Simulation summary

PET-OMat-S (machine-learned potential) run on InGaP2 (R-3m) finished: volume per atom = 23.9 Å3/atom
r²SCAN run on S2Se2Sn5Te (R3m), -1.2% equibiaxial strain in (10-10) (remark: doubtful: the cell's symmetry or starting geometry may have kept it from a lower structure) finished: volume per atom = 27.1 Å3/atom
r²SCAN run on FrLi3S2 (P-3m1) finished: volume per atom = 33.7 Å3/atom
GGA-PBEsol run on CsRbSn2F6 (Amm2) finished: volume per atom = 22.5 Å3/atom
r²SCAN run on ZrTiN2 (P-6m2) finished: volume per atom = 10.8 Å3/atom
HSE03 run on Nb4AsP3 (Cm) finished: volume per atom = 16.1 Å3/atom
LDA run on Au3Cu5 (Cmmm), +2.4% equibiaxial strain in (001) finished: volume per atom = 13.3 Å3/atom
r²SCAN run on LiSc8ZnZr2 (I4/mmm) finished: volume per atom = 22.8 Å3/atom
rMS-RPBEl run on InAl3N2P2 (P3m1) finished: volume per atom = 16.4 Å3/atom
HISS run on Cd4MgSe4Te (Imm2) finished: volume per atom = 29.3 Å3/atom
PET-OMat-S (machine-learned potential) run on Na2Se (Fdd2) finished: volume per atom = 25.9 Å3/atom [observed: Na2Se (Fm-3m): volume = 26.31 Å³/atom (diffraction)]
PET-OMat-S (machine-learned potential) run on GeTi5 (Cmmm) finished: volume per atom = 16.5 Å3/atom
r²SCAN run on Cs2GaInSe4 (C2) finished: volume per atom = 36.8 Å3/atom
rev-vdW-DF2 run on Rh3Sn (Pm-3m) finished: volume per atom = 15.2 Å3/atom
r²SCAN run on L21 CuNi2Sb finished: volume per atom = 13.0 Å3/atom
r²SCAN run on Bi2HgSn (I-42d) finished: volume per atom = 38.5 Å3/atom